First-principles data

According to LDA, osmium disulfide [Pnnm, orthorhombic] has a mean atomic volume of 15.2 Å3/atom. Experimentally, OsS2 (Pa-3) has a volume of 14.79 Å³/atom (diffraction).

According to HSE06@PBE, wurtzite boron nitride ((11-20) in-plane biaxial strain of +1.6%) has a theoretical energy gap of 6.52 eV. When unstrained BN (hexagonal, P63/mmc) is measured, the band gap is 6.4 eV (approximate).

According to PBEsol, YRh2Si2 [I4/mmm] has a density of 7.296 g/cm3, an average nearest-neighbour interatomic distance of 2.517 Å, a unit-cell parameter a of 4.013 Å, a cell parameter along the c axis of 9.917 Å and an avg. NN distance at the Rh site (4 neighbors) of 2.375 Å. Measurements on it find a = 4.018, c = 9.897 Å (powder, X-ray diffraction).

According to r2SCANh, BaMg2P2 [P-3m1, trigonal] (lattice parameters set to BaCd2P2 values) has a theoretical direct band gap of 2.660 eV.

According to PBEsol, GaAlP2 [P3m1] (at 2 GPa) has a mean atomic volume of 19.8 Å3/atom.

According to PET-OMAD-S (machine-learned potential), In2AlSbAs2 [I-4m2, tetragonal] (remark: without LO-TO splitting) has a top zone-centre optical mode of 325 1/cm.

According to r2SCAN, cubic cadmium sulphide [F-43m, cubic] has a theoretical energy gap of 1.53 eV. In experiments on CdS (F-43m), the band gap is 2.41 eV (cubic).

According to PET-MAD-S 1.6+D3(BJ) (machine-learned potential), MgCdS2 [P3m1] has a mean atomic volume of 23.6 Å3/atom.

According to PBEsol, In4As3N [P-43m, cubic] has a density of 5.918 g/cm3, an average nearest-neighbour interatomic distance of 2.386 Å, a unit-cell parameter a of 5.808 Å, a mean As–neighbor distance (4 nearest neighbors) of 2.616 Å and a mean N–neighbor distance (4 nearest neighbors) of 2.248 Å.

According to r2SCAN, Ge3Si [P-4m2, tetragonal] has an enthalpy of formation of 0.01 eV atom⁻¹.

According to PBEsol, silver subfluoride (Ag2F) (+2% [1-100] uniaxial strain) has a mean lateral strain ε_lat of -0.637 %.

At the PBE+D3 level, rhombohedral Al4C3 [R-3m] (-2.4% biaxial strain in the (0001) plane) shows a theoretical energy gap of 1.24 eV. Experimentally, unstrained Al4C3 (R-3m) has a band gap of 2.3 eV (single crystal, optical absorption).

At the r2SCAN level, Ag [Fm-3m] (at 9 GPa) shows a density of states within about 0.2 eV of the Fermi energy of 0.246 states/eV per atom and a Fermi-surface average of vF of 15.02 10⁵ m/s.

According to PBEsol, bcc barium (under an applied pressure of 6 GPa) has a bulk modulus B0 of 22 GPa. In the lab, Ba (Im-3m) at ambient pressure shows a bulk modulus of 10.3 GPa (300 K).

According to GFN1-xTB (tight binding), hexagonal diamond silicon (+1.6% [11-20] uniaxial strain) has a strain-induced change in total energy of 2.181 meV per atom and a uniaxial stress (tension positive) of 1.967 GPa.

At the PET-OMAD-S (machine-learned potential) level, zincblende aluminum phosphide (+2% [001] uniaxial strain) shows a strain-induced change in total energy of 2.073 meV per atom and a uniaxial stress (tension positive) of 1.642 GPa.

According to r2SCAN, NiAs-type titanium arsenide [P63/mmc, hexagonal] has a ρλ figure of merit for c-axis transport of 9.173 10⁻¹⁶ Ω m².

According to optB86b-vdW, Ru2AlSi [P4/mmm, tetragonal] (1/1 SL) has an enthalpy of formation of -0.67 eV atom⁻¹.

At the LDA level, wurtzite zinc oxide [P63mc, hexagonal] shows a direction-averaged hole mass mh (harmonic mean) of 0.454 m0. When ZnO (P63mc) is measured, the hole mass is 0.59 m_e (wurtzite).

At the PBE+D3(BJ) level, CdCl2 [R-3m] (+2.4% biaxial strain in the (0001) plane, other dimensions held) shows an average nearest-neighbour interatomic distance of 2.670 Å, a shortest Cd nearest-neighbour distance of 2.670 Å and a longest center-to-vertex distance in the Cd coordination polyhedron of 2.670 Å.

At the PBE+D4 level, zincblende gallium arsenide [F-43m, cubic] ((001) in-plane biaxial strain of -4.5%) shows a theoretical direct band gap of 0.616 eV. In the lab, unstrained GaAs (zincblende, F-43m) shows a band gap of 1.4 eV.

At the PBEsol level, D022 niobium trialuminide [I4/mmm, tetragonal] (+2% uniaxial deformation along [110], cell otherwise fixed) (remark: doubtful) shows an EPC constant λ of 0.074 and a 300 K electron mean free path of 40.50 nm.

At the PBEsol level, zincblende gallium antimonide [F-43m, cubic] shows a mean atomic volume of 28.5 Å3/atom.

At the PET-MAD-S 1.6 (machine-learned potential) level, hcp lanthanum shows a mean atomic volume of 36.7 Å3/atom. As measured, La (Fm-3m) has a volume of 37.03 Å³/atom (diffraction).

According to HSE06@PBE, GaBAsSb [R3m, rhombohedral] has a theoretical direct band gap of 1.522 eV.

At the PW91 level, B2 RuAl [Pm-3m] shows an enthalpy of formation of -0.66 eV atom⁻¹. In the lab, RuAl (Pm-3m) shows a formation enthalpy of -120 kJ/mol.

At the PBEsol level, face-centered cubic iridium shows a density of states within about 0.2 eV of the Fermi energy of 0.909 states/eV per atom, a Fermi-surface average of vF of 7.951 10⁵ m/s, a Voigt–Reuss–Hill shear modulus of 242.3 GPa, a VRH-averaged elastic modulus E of 601.5 GPa, an elastic modulus C11 of 643.3 GPa and an elastic modulus C12 of 258.6 GPa. When it is measured, the shear modulus is 210 GPa (fcc, 298 K, annealed), the Young's modulus is 520 GPa (291 K), the C11 is 580 GPa (fcc, 298 K) and the C12 is 249 GPa (fcc).

According to LDA, cubic diamond (carbon) has a total energy with respect to the P63/mmc structure of -18.54 meV per atom.

At the HSE06@PBE level, CaCdC2O6 [R-3, rhombohedral] shows a theoretical energy gap of 5.51 eV.

According to MACE-MPA-0 (machine-learned potential), InI [P63/mmc] (on the lattice of LaI) has a bulk modulus B0 of 26 GPa.

According to PBE, A15 V3Sn has a density of states within about 0.2 eV of the Fermi energy of 1.440 states/eV per atom.

According to PBE, CsCl-type nickel monoaluminide has a mean atomic volume of 12.1 Å3/atom. Measurements on NiAl (Pm-3m) find a volume of 11.96 Å³/atom (diffraction).